Calculated properties

| Compound | Space group | System | observed | Functional | Remark | Result |
|---|---|---|---|---|---|---|
| orthorhombic LaSi2Ti (010) surface | Pmc21, no. 26 | slab thickness = 18.9 Å | - | PBE | - | surface energy 1.0 J/m2 |
| Ba2IrO4 | I4/mmm | P substituting for O (next to 1 Ir), 1 in 20 | - | PBE | - | DOS within ~0.4 eV of EF 0.489 states/eV per atom |
| Ga3Al2As5 | R3m | (11-20) surface, 6.1 Å film | - | PBE | - | ionization potential 5.1 eV |
| monoclinic Al2As3In2P | Pm, no. 6 | - | - | RPBE | - | enthalpy of mixing ΔH_mix from the Pm end members In4PAs3 and Al4PAs3 15.50 meV per atom |
| trigonal Ag5CoPd3Sn3 | P3m1, no. 156 | - | - | MACE-MPA-0 (machine-learned potential) | - | volume per atom 18 A^3/atom |
| MoP | P-6m2 | (11-20) surface, 11.2 Å film | - | PBE | - | DOS within ~0.2 eV of EF 0.724 states/eV per atom |
| Th2Co3Au | P-6m2 | - | - | PBEsol | - | heat of formation -0.2 eV/atom |
| 3R-CuInO2 | - | - | volume = 13.60 Å³/atom (diffraction) | PBE+U | - | volume per atom 15 A^3/atom |
| trigonal ordered In0.75Ga0.25Se | P3m1, no. 156 | neutral F(i) defect, 32-site supercell | - | PBE+D3(BJ) | - | maximum displacement of a host atom from its unrelaxed position 0.097 Å |
| orthorhombic C5Hf2Ta3 (010) surface | Immm, no. 71 | slab thickness = 9.0 Å | - | PBEsol | - | surface energy 1.8 J/m2 |
| tetragonal ordered Ge0.5Si0.5O2 (100) surface | P-421m, no. 113 | slab thickness = 4.3 Å | - | LDA | - | ionization potential 9.0 eV |
| Zn2SSe | P3m1 | neutral Se vacancy (site 2 of 3), 36-atom cell, from the pure elements | - | PBEsol | - | defect formation enthalpy ΔHf 3.4 eV |
| GeS2 | P42/nmc | sheet, 2 layers | bulk GeS2 (phase not stated): band gap = 3.4 eV | HSE06@PBE | - | calculated band gap 2.4 eV |
| C54 TiSi2 | Fddd | (001) surface, 4.3 Å film | TiSi2 (Fddd): work function = 3.95 eV | LDA | - | workfunction 4.2 eV |
| triclinic Ge2O8SiSn | P1, no. 1 | - | - | RPBE | doubtful: it includes the strain energy of another functional's geometry | enthalpy of mixing ΔH_mix from the C2 end members GeSiO4 and GeSnO4 -4.315 meV per atom |
| trigonal CdHgS4Zn2 | P3m1, no. 156 | - | - | PBE | - | single-crystal elastic constant C13 39.84 GPa; single-crystal elastic constant C33 113.7 GPa; single-crystal elastic constant C44 18.87 GPa; Poisson's ratio (Voigt–Reuss–Hill average) 0.334; vL (polycrystal) 4.145 km s⁻¹; transverse elastic wave velocity in the polycrystal 2.071 km s⁻¹ |
| orthorhombic ordered W0.75Mo0.25Si2 | Cmmm, no. 65 | Fe(W) defect (site 1 of 2), site fraction 1/9 | - | PBEsol | doubtful | energy of substitution 1.0 eV |
| hexagonal KMo3S3 (0001) surface | P63/m, no. 176 | slab thickness = 10.9 Å | - | LDA | - | workfunction 4.7 eV |
| Rb4Al3GaO8 | P-4m2 | - | - | PBEsol | - | conduction-band effective mass 0.38 m₀ |
| tetragonal lithium tetrathiophosphate (100) surface | I-42m, no. 121 | slab thickness = 5.5 Å | - | PBEsol0 | - | calculated Eg^dir 4.462 eV |
| orthorhombic nickel(II) chromate | Cmcm, no. 63 | - | a = 5.482, b = 8.237, c = 6.147 Å (powder, X-ray diffraction, on the paper's own axes) | PBEsol | - | density 4.364 g/cc; mean nearest-neighbor separation 1.703 Å; cell length a 5.430 Å; b lattice parameter 8.088 Å; length of lattice vector c 6.054 Å; mean interatomic distance between nickel and its 6 nearest neighbouring atoms 1.983 Å |
| trigonal AsO14Sb3Si2 | P3, no. 143 | - | - | SCAN | doubtful: it includes the strain energy of another functional's geometry | enthalpy of mixing ΔH_mix from the P63/m end members SiSb2O7 and SiAs2O7 9.878 meV per atom |
| trigonal AlCCrTi | P-3m1, no. 164 | - | - | PBE | - | heat of formation -0.5 eV/atom |
| LiNbO3-type lithium metatantalate (11-20) surface | - | slab thickness = 7.8 Å | - | r²SCAN | - | ionization potential 7.3 eV |